DFT results

formula & symmetry & case & method & remark & result & experiment \\
\hline
AgGa$_2$SbTe$_2$ & Cmc2$_1$ & - & HSE06 with spin-orbit coupling & - & Rashba spin-orbit coupling parameter at the bottom of the conduction band in HSE06 0.12 eV Å; single-axis share of the spin texture at the conduction band minimum in HSE06 99 %; overall weight of one spin axis in the CB-edge spin texture with the HSE06 hybrid functional 99 %; valley splitting Δ$_v$ of the valence band edge at the HSE06 level 0.000 meV; HSE06 lowest direct band gap minus fundamental band gap, both including spin–orbit coupling 0.00 eV & - \\
CdI2-type CaI2 & P-3m1 & - & r2SCAN & - & calculated smallest direct gap 4.77 eV & - \\
KCu2S2 & I4/mmm & - & r2SCAN+rVV10, for its lowest face & - & γ$_s$ 0.47 J m-2; WF 4.54 eV & - \\
Li$_2$PdAs$_2$ & I4$_1$/amd & - & isotropic Eliashberg theory in r2SCAN & - & isotropic Eliashberg T$_c$ 2.1 K & - \\
LiH$_2$Cl$_3$ & C2/c & - & HSE06 & - & calculated smallest direct gap 7.19 eV & - \\
LiTmCuF6 & P312 & - & r2SCAN & 4f levels left out & calculated smallest direct gap 1.12 eV & - \\
Co$_3$PdN & Pm$\bar{3}$m & transition: Curie & PBE linear response, mean field & - & mean-field Curie temperature from linear-response theory 1103 K & - \\
cinnabar-type HgO & P3121 & - & optB86b-vdW & - & volume per atom 17 Å^3/atom & HgO (Imm2): volume 16.13 Å³/atom (diffraction) \\
K$_3$NpO$_4$(OH)$_2$ & Pccn & - & r2SCAN & - & net spin moment 0.0 μB per atom & - \\
Hg$_4$HfCl$_6$ & C2/m & - & r2SCAN & - & net spin moment 0.0 μB per atom & - \\
Nb$_4$CoBe & I422 & - & r2SCAN & the magnetic order is undecided & net spin moment 0.0 μB per atom & - \\
SrBeF$_4$ & P2$_1$/c & - & DD-r2SCANH with spin-orbit coupling & - & DD-r²SCANH E$_g$(min. direct) − E$_g$(fundamental) 0.01 eV & - \\
ScCuSn & F$\bar{4}$3m & - & PBEsol & - & ρ$_{ph}$(300 K) along the most conductive axis 29.66 μΩ·cm; resistivity anisotropy ρ$_{max}$/ρ$_{min}$ 1.00; Ziman resistivity ρ$_e$-ph at T = 77 K 4.07 μΩ·cm; temperature coefficient of the phonon-limited resistivity at room temperature 0.37 % per K; Drude relaxation time at room temperature 55.4 fs; ħω_p (PBEsol) 1.73 eV & - \\
SnSiP & P$\bar{3}$m1 & wavelength: 633, thickness: 10 & r2SCAN & - & smallest eigenvalue of the plasma frequency tensor 0.95 eV; R(633 nm) 60 %; −Re(ε)/Im(ε) at a wavelength of 633 nm 0.36; color coordinate L* 80; CIE a* 0.00; CIELAB b* 2 & - \\
PbI2 & I41/amd & - & r2SCAN & - & ion-clamped dielectric constant 6.81 & PbI2 (P-3m1): electronic permittivity 7.2 (single crystal, in the basal plane, 300 K, spectroscopic ellipsometry) \\
Sc$_3$Be$_8$Si$_2$P$_6$ & P$\bar{3}$m1 & - & phonons alone in r2SCAN, at 300 K & - & r2SCAN electron mean free path at room temperature 11.7 nm & - \\